Computed values

- VHfS2Se2, 2D form, isotropic in-plane strain of +1.5%: DFT-PBE (remark: doubtful) E_vac − E_F 5.68 eV
- Cd4HgS5 [P3m1], +1.6% uniaxial strain along [0001], other dimensions held: DFT-PBEsol hole effective mass (harmonic mean over directions) 0.242 m0, strain energy E_s 1.561 meV per atom, uniaxial normal stress (compression negative) 1.500 GPa
- YSc2In2N5 [Imm2], -2% (001) biaxial strain: MACE-MPA-0 (machine-learned potential) atomic volume 12.4 Å^3/atom
- ordered Si0.5Ge0.25Sn0.25 [Cm]: GFN1-xTB (tight binding) atomic volume 24.7 Å^3/atom
- RbLi2Sb [Fm-3m]: DFT-PBEsol hole effective mass (harmonic mean over directions) 0.215 m0, shear modulus (VRH average) 12.85 GPa, isotropic Young's modulus in the Voigt–Reuss–Hill (VRH) scheme 33.09 GPa, second-order elastic constant C11 59.80 GPa, second-order elastic constant C12 9.09 GPa
- Ca4NSbBr2 [I-4m2], P = 2 GPa: revPBE+D3(BJ) m_e* 0.40 m0
- SnCu [P4/nmm]: DFT-PBEsol density 8.222 g/cm^3, mean nearest-neighbour distance 2.659 Å, lattice parameter a 3.120 Å, lattice parameter c 7.563 Å, ⟨d⟩ from the Sn site to its 14 NNs 3.248 Å
- Li2NbSe2 [P-4m2], P-4m2 configuration, 100% heteroatomic pairs: DFT (r2SCAN) near-Fermi-level density of states (DOS, window half-width ≈ 0.4 eV) 0.731 states/eV per atom, energy per atom referenced to the P-4m2-ordered phase with 67% unlike pairs -9.261 meV per atom
- Mg2SnGeO6 [R3]: rigid-ion Morse (force field) shear modulus (VRH average) 78.97 GPa, isotropic Young's modulus in the Voigt–Reuss–Hill (VRH) scheme 204.3 GPa, second-order elastic constant C11 328.7 GPa, second-order elastic constant C12 130.4 GPa, second-order elastic constant C13 85.16 GPa, second-order elastic constant C33 251.3 GPa
- RhIrAl2 [P4/mmm], at the lattice parameters of RhCoAl2: LDA (VWN) near-Fermi-level density of states (DOS, window half-width ≈ 0.2 eV) 0.243 states/eV per atom, average v_F 4.733 10⁵ m/s
- Ba2BiTaO6 [Amm2]: DFT-PBE (remark: doubtful) m_e* 1.09 m0
- Lu2TaPO8 [Cm]: DFT (r2SCAN) hole effective mass (harmonic mean over directions) 2.946 m0
- wurtzite gallium mononitride [P63mc]: PBE+D3(BJ) static ε_r 10.6; vs observed: static permittivity = 8.9 (wurtzite, 298 K)
- TaNbRu5Pt [Pmm2], -2% (001) biaxial strain: DFT-PBE atomic volume 14.6 Å^3/atom
- AlVAs2Br2 [I-4m2], +3% (001) biaxial strain: DFT-PBEsol (remark: doubtful) near-Fermi-level density of states (DOS, window half-width ≈ 0.2 eV) 1.089 states/eV per atom, strain energy E_s 17.61 meV per atom, average of the two in-plane principal stresses (tension taken as positive) 3.807 GPa
- Hf2ZrTi2N5 [Imm2], +3% biaxial strain parallel to (001), zero out-of-plane strain: revTPSS calculated band gap E_g 0.00 eV
- Ti6InPb [P-6m2]: DFT (LDA) formation enthalpy -0.19 eV/atom
- B2 MnZn [Pm-3m], -3.6% biaxial strain in the (001) plane: DFT (r2SCAN) near-Fermi-level density of states (DOS, window half-width ≈ 0.4 eV) 0.395 states/eV per atom, max. atomic spin moment m_s 3.813 Bohr magnetons; vs observed: unstrained Mn0.50Zn0.50 (alloy, β1, CsCl type, Pm-3m): ordered moment = 3.4 μB (for Mn, canted, total Mn moment, neutron diffraction)
- RuCu3 [P4/mmm]: DFT-PBE near-Fermi-level density of states (DOS, window half-width ≈ 0.2 eV) 0.800 states/eV per atom, average v_F 4.231 10⁵ m/s
- Y3Al2BN6 [P3m1]: rSCAN atomic volume 13.6 Å^3/atom
- ordered Ta0.5Nb0.5N [P3m1]: LAK near-Fermi-level density of states (DOS, window half-width ≈ 0.4 eV) 0.153 states/eV per atom
- Ba2MgB6O12 [R-3], at 3 GPa: MACE-MPA-0 (machine-learned potential) atomic volume 11.5 Å^3/atom; vs observed: Ba2MgB6O12 (R-3) at ambient pressure: volume = 11.57 Å³/atom (293 K, diffraction)
- Ni4In3Al3 [P2/m], +1.2% uniaxial strain along [100]: DFT-PBE near-Fermi-level density of states (DOS, window half-width ≈ 0.2 eV) 0.312 states/eV per atom, uniaxial normal stress (compression negative) 2.037 GPa
- grattarolaite (Fe3PO7) [R3m], +2.4% biaxial strain parallel to (0001), zero out-of-plane strain: DFT-PBE (remark: not the ground state; doubtful) hole effective mass (harmonic mean over directions) 2.627 m0, strain energy E_s 10.63 meV per atom
- HgZnSSe [P3m1]: vdW-DF2 formation enthalpy -0.56 eV/atom
- TaNb3C2N2 [Pm]: DFT-PBE near-Fermi-level density of states (DOS, window half-width ≈ 0.2 eV) 0.521 states/eV per atom
- HfTaCN [P3m1]: PET-OMat-S (machine-learned potential) atomic volume 11.8 Å^3/atom
- IrNiSi2 [Pmc21]: DFT-PBE near-Fermi-level density of states (DOS, window half-width ≈ 0.2 eV) 0.341 states/eV per atom
- BaSrHf2O6 [Fm-3m], -1.5% (001) biaxial strain: DFT-PBEsol atomic volume 13.8 Å^3/atom
- lutetium orthoaluminate (LuAlO3) [Imma], shear strain of +4.5% between the [100] and [010] directions: SCAN calculated lowest direct band-gap energy E_dir 5.211 eV
- In4TeSeS2 [P3m1]: PBEsol+D3(BJ) atomic volume 27.0 Å^3/atom
- In2GaAl3As6 [P3m1]: DFT (r2SCAN) shear modulus (VRH average) 37.70 GPa, isotropic Young's modulus in the Voigt–Reuss–Hill (VRH) scheme 95.43 GPa, second-order elastic constant C11 121.8 GPa, second-order elastic constant C12 45.78 GPa, second-order elastic constant C13 32.21 GPa